Calculated properties

Crystal	Symmetry	System	Method	Remark	Result	experimental value
Ba3Au2	R-3	+2% biaxial strain in the (0001) plane, other dimensions held	r2SCAN+SOC	-	density of states within about 0.4 eV of the Fermi energy 0.834 states/eV per atom	-
W3GeSi5	Fmm2	at 16 GPa	PET-MAD-S 1.6 (machine-learned potential)	-	volume 12.7 A^3/atom	-
W2MoO9	P-3m1	+2.4% biaxial strain in the (11-20) plane, other dimensions held	HSE06@PBE	-	computed smallest direct gap 2.153 eV	-
Ta2O5	Cmmm	-2.4% uniaxial strain along [001], other dimensions held	DFT (PBE)	-	softest optical mode frequency at q = 0 (negative if unstable) -138.0 1/cm; mean clamped-ion dielectric constant 5.316	unstrained Ta2O5 (phase not stated): electronic permittivity 4.8
NaLi2Sc3N3Cl3	Cm	+2.4% biaxial strain in the (010) plane	DFT (PBEsol)	-	volume 15.2 A^3/atom	-
Pb3ZrSn2O9	P4mm	on the lattice of Pb3ZrTi2O9	optB88-vdW	-	directional harmonic mean hole mass ⟨1/m_h*⟩⁻¹ 0.727 m₀	-
CaIn2	P63/mmc	+0.5% biaxial strain in the (10-10) plane	DFT (PBEsol)	-	c lattice constant 7.676 angstrom; density ρ 5.660 g/cm^3; average nearest-neighbor distance 3.007 angstrom; shortest Ca nearest-neighbour distance 3.212 angstrom; largest Ca–ligand distance in the first coordination shell 3.838 angstrom; ε_⊥ (normal to the (10-10) plane) -0.301 %	unstrained CaIn2 (CaIn2 type, P63/mmc): a = 4.9, c = 7.75 Å
4H-silicon	P63/mmc	-	DFT (PBE)	-	average electron effective mass 0.31 m₀	Si (phase not stated): electron mass 0.19 m_e (light electrons (smaller of two masses))
h-boron nitride	-	+2% uniaxial strain along [1-100], other dimensions held	rev-vdW-DF2	without LO-TO splitting	highest-frequency Γ mode without LO–TO splitting 1305 1/cm	unstrained BN (hexagonal, AA' stacking, P63/mmc): highest zone-centre phonon 1367 cm⁻¹ (infrared spectroscopy)
SiIn	I-4m2	-	DFT (PBEsol)	-	volume 20.5 A^3/atom	-
Mg2SSe	P3m1	-	MS2	-	directional harmonic mean hole mass ⟨1/m_h*⟩⁻¹ 0.854 m₀	-
Co2NiCu	I4/mmm	-	DFT (PBEsol)	-	density of states within about 0.2 eV of the Fermi energy 1.157 states/eV per atom; mean Fermi velocity ⟨v_F⟩ 2.656 10⁵ m/s; spin polarisation near the Fermi level -72.14 %; maximum atom-resolved spin moment 1.630 μB	-
In2Al2N3Sb	P3m1	-2% biaxial strain in the (0001) plane	r2SCAN+D3(BJ)	-	volume 15.8 A^3/atom	-
chromium vanadate	P-421m	+2.4% biaxial strain in the (100) plane	DFT (PBE)	-	volume 10.1 A^3/atom	unstrained CrVO4 (Cmcm): volume 11.38 Å³/atom (diffraction)
zirconium diselenide	-	two-dimensional crystal, on the lattice of ZrS2	DFT (LDA)	-	average nearest-neighbor distance 2.634 angstrom; z_max − z_min of the atomic positions 3.235 angstrom; ⟨d_NN⟩ (Se site, 3-fold coordination) 2.634 angstrom	-
NaZnHCl2	Pmmm	at 10 GPa	DFT (PBEsol)	-	average electron effective mass 0.70 m₀	-
orthorhombic sodium hydroxide	-	-0.5% uniaxial strain along [100]	revPBE+D3(BJ)	-	computed smallest direct gap 3.042 eV	-
fluorite magnesium fluoride	Fm-3m	-3% uniaxial strain along [110]	PET-OMAD-S (machine-learned potential)	without LO-TO splitting	highest-frequency Γ mode without LO–TO splitting 398 1/cm	unstrained MgF2 (rutile, P42/mnm): highest zone-centre phonon 511.2 cm⁻¹ (single crystal, 300 K, Raman spectroscopy)
CdZnSSe	Pmm2	at 0.5 GPa	GLLB-SC	-	computed smallest direct gap 2.072 eV	Cd0.5Zn0.5S0.5Se0.5 (wurtzite, P63mc): band gap 2.45 eV (film, 300 K, optical transmission)
Sr2TiCoO6	P4/mmm	+1.5% uniaxial strain along [001]	DFT (PBEsol)	doubtful	total energy per atom referenced to zero strain 1.521 meV/atom	-
SiGe	Pmma	-	DFT (PBE)	-	computed VBM–CBM gap 0.36 eV	Si0.5Ge0.5 (alloy, amorphous): optical gap 1.45 eV (film, hydrogenated a-Si,Ge:H, about 50 at.% Ge, glow discharge, Tauc plot)
Ta3NbC4	C2/m	+2% biaxial strain in the (001) plane	DFT (r2SCAN)	-	lattice parameter a 10.70 angstrom; lattice constant b 3.222 angstrom; c lattice constant 5.420 angstrom; density ρ 12.34 g/cm^3; average nearest-neighbor distance 2.226 angstrom; shortest Ta nearest-neighbour distance 2.220 angstrom	-
GeGa4Te7	P-3m1	-	hybrid DFT (HSE06)	-	computed VBM–CBM gap 0.00 eV	-
Na2CeTe2F	Cmmm	-	SevenNet-0 (machine-learned potential)	-	volume 31.9 A^3/atom	-